Simulation summary

- monoclinic zirconium dioxide [P2_1/c]: G0W0 with spin-orbit coupling computed bandgap 5.57 eV [lab value: band gap 5.5 eV]
- monoclinic Ag2TeS3(001) [Cc]: r2SCAN (remark: may be polar) γ_surf 0.29 J m⁻²
- CrTaO4 [I41md]: HSE06 computed bandgap 4.01 eV [lab value: CrTaO4 (alloy, P42/mnm): band gap 2.82 eV (UV-vis diffuse reflectance)]
- KCrF3 [I4/mcm], transition: Néel: HSE06 fit to orders mean-field Néel temperature T_N from HSE06 energy mapping 95 K, Curie–Weiss temperature ΘCW from a spin-model fit to HSE06 energies of magnetic orders 40 K, magnon band width W_mag (HSE06 fit to spin configurations) 21 meV, spin-wave velocity (HSE06, total-energy mapping) 2.6 km/s [lab value: Curie-Weiss temperature 0 K (fitted 85-350 K)]
- cubic Zr6Pd7Al16 [Fm-3m], u: 2.0, j: 0.7, double counting: fixed, bands: pbesol, kelvin: 600: PBEsol+DMFT at 600 K with U = 2 eV, J = 0.7 eV and a fixed double counting, paramagnetic Eg (DMFT, paramagnetic) 0.0 eV, m*/m_band (DMFT) 1.00, Sommerfeld coefficient γ per formula unit from DMFT 21.6 mJ/(mol K²), largest long-lived local moment along one axis in paramagnetic DMFT 0.00 μ_B, maximum DMFT instantaneous local moment √⟨m_z²⟩ 0.786 μ_B
- orthorhombic V6W5Ir [Immm]: r2SCAN V/N 14.3 Å³ per atom
- tetragonal Ti2NbTl [P4/mmm]: PBEsol+DMFT at 600 K with a fixed double counting, paramagnetic Eg (DMFT, paramagnetic) 0.0 eV, m*/m_band (DMFT) 1.17, Sommerfeld coefficient γ per formula unit from DMFT 11.4 mJ/(mol K²), maximum DMFT instantaneous local moment √⟨m_z²⟩ 1.74 μ_B, largest long-lived local moment along one axis in paramagnetic DMFT 0.12 μ_B
- orthorhombic Ni2RhP(113) [Cmcm], spin polarization neglected: r2SCAN γ_surf 1.87 J m⁻²